alpha-Hg2MoO4 (C2/c), temperature: 300 | Boltzmann equation in the hybrid HSE06+D3 | average κL at room temperature (HSE06, BTE): 1.96 W/mK | lattice contribution to the thermal conductivity at room temperature, minimized over direction (Boltzmann equation, HSE06 hybrid functional): 0.85 W/mK | κL,max/κL,min at room temperature (HSE06, BTE): 4.21 | mean frequency-normalised phonon linewidth at room temperature from HSE06 Boltzmann transport: 3.41 % | HSE06 BTE fraction of phonon thermal conductivity arising from intermode tunneling at room temperature: 9.79 %
Nb4CaO10 (P1), temperature: 300 | Boltzmann equation in the hybrid HSE06 | average κL at room temperature (HSE06, BTE): 3.21 W/mK | lattice contribution to the thermal conductivity at room temperature, minimized over direction (Boltzmann equation, HSE06 hybrid functional): 2.65 W/mK | κL,max/κL,min at room temperature (HSE06, BTE): 1.35 | mean frequency-normalised phonon linewidth at room temperature from HSE06 Boltzmann transport: 2.49 % | HSE06 BTE fraction of phonon thermal conductivity arising from intermode tunneling at room temperature: 16.54 %
Zr7Sr2O16 (R-3), temperature: 300 | Boltzmann equation in the hybrid HSE06 | average κL at room temperature (HSE06, BTE): 5.75 W/mK | lattice contribution to the thermal conductivity at room temperature, minimized over direction (Boltzmann equation, HSE06 hybrid functional): 5.43 W/mK | κL,max/κL,min at room temperature (HSE06, BTE): 1.18 | mean frequency-normalised phonon linewidth at room temperature from HSE06 Boltzmann transport: 2.42 % | HSE06 BTE fraction of phonon thermal conductivity arising from intermode tunneling at room temperature: 12.60 %
Pt3CdO6 (Cmmm), temperature: 300 | Boltzmann equation in the hybrid HSE06 | average κL at room temperature (HSE06, BTE): 44.10 W/mK | lattice contribution to the thermal conductivity at room temperature, minimized over direction (Boltzmann equation, HSE06 hybrid functional): 32.67 W/mK | κL,max/κL,min at room temperature (HSE06, BTE): 1.76 | mean frequency-normalised phonon linewidth at room temperature from HSE06 Boltzmann transport: 0.47 % | HSE06 BTE fraction of phonon thermal conductivity arising from intermode tunneling at room temperature: 0.31 %
SiSe (Cmc2_1), temperature: 300 | Boltzmann equation in the hybrid HSE06+D3 | average κL at room temperature (HSE06, BTE): 11.50 W/mK | lattice contribution to the thermal conductivity at room temperature, minimized over direction (Boltzmann equation, HSE06 hybrid functional): 1.70 W/mK | κL,max/κL,min at room temperature (HSE06, BTE): 10.73 | mean frequency-normalised phonon linewidth at room temperature from HSE06 Boltzmann transport: 1.19 % | HSE06 BTE fraction of phonon thermal conductivity arising from intermode tunneling at room temperature: 0.45 %
O3-NaScO2 (R-3m), temperature: 300 | Boltzmann equation in the hybrid HSE06 | average κL at room temperature (HSE06, BTE): 12.23 W/mK | lattice contribution to the thermal conductivity at room temperature, minimized over direction (Boltzmann equation, HSE06 hybrid functional): 6.59 W/mK | κL,max/κL,min at room temperature (HSE06, BTE): 2.29 | mean frequency-normalised phonon linewidth at room temperature from HSE06 Boltzmann transport: 1.71 % | HSE06 BTE fraction of phonon thermal conductivity arising from intermode tunneling at room temperature: 1.86 %
AlZnSbTe (R3m), temperature: 300 | Boltzmann equation in the hybrid HSE06+D3 | average κL at room temperature (HSE06, BTE): 18.00 W/mK | lattice contribution to the thermal conductivity at room temperature, minimized over direction (Boltzmann equation, HSE06 hybrid functional): 16.91 W/mK | κL,max/κL,min at room temperature (HSE06, BTE): 1.10 | mean frequency-normalised phonon linewidth at room temperature from HSE06 Boltzmann transport: 0.64 % | HSE06 BTE fraction of phonon thermal conductivity arising from intermode tunneling at room temperature: 0.32 %
A-type Y2O3 (P-3m1), temperature: 300 | Boltzmann equation in the hybrid HSE06 | average κL at room temperature (HSE06, BTE): 5.08 W/mK | lattice contribution to the thermal conductivity at room temperature, minimized over direction (Boltzmann equation, HSE06 hybrid functional): 5.03 W/mK | κL,max/κL,min at room temperature (HSE06, BTE): 1.01 | mean frequency-normalised phonon linewidth at room temperature from HSE06 Boltzmann transport: 3.93 % | HSE06 BTE fraction of phonon thermal conductivity arising from intermode tunneling at room temperature: 7.38 %; vs experiment: Y2O3 (Ia-3): thermal conductivity 12.8 W/(m K) (295 K)
WSc6O12 (R-3), temperature: 300 | Boltzmann equation in the hybrid HSE06 | average κL at room temperature (HSE06, BTE): 5.80 W/mK | lattice contribution to the thermal conductivity at room temperature, minimized over direction (Boltzmann equation, HSE06 hybrid functional): 5.30 W/mK | κL,max/κL,min at room temperature (HSE06, BTE): 1.29 | mean frequency-normalised phonon linewidth at room temperature from HSE06 Boltzmann transport: 2.80 % | HSE06 BTE fraction of phonon thermal conductivity arising from intermode tunneling at room temperature: 14.00 %
GaZnAgTe3 (I-42d), temperature: 300, grain: 20 | Boltzmann equation in the hybrid HSE06 | average κL at room temperature (HSE06, BTE): 2.99 W/mK | lattice contribution to the thermal conductivity at room temperature, minimized over direction (Boltzmann equation, HSE06 hybrid functional): 2.55 W/mK | κL,max/κL,min at room temperature (HSE06, BTE): 1.26 | mean frequency-normalised phonon linewidth at room temperature from HSE06 Boltzmann transport: 1.88 % | directionally averaged HSE06 κL at room temperature with 20 nm grains: 0.845 W/mK
double perovskite WCa3O6, temperature: 300 | Boltzmann equation in the hybrid HSE06 | average κL at room temperature (HSE06, BTE): 2.31 W/mK | lattice contribution to the thermal conductivity at room temperature, minimized over direction (Boltzmann equation, HSE06 hybrid functional): 2.20 W/mK | κL,max/κL,min at room temperature (HSE06, BTE): 1.12 | mean frequency-normalised phonon linewidth at room temperature from HSE06 Boltzmann transport: 4.85 % | HSE06 BTE fraction of phonon thermal conductivity arising from intermode tunneling at room temperature: 28.35 %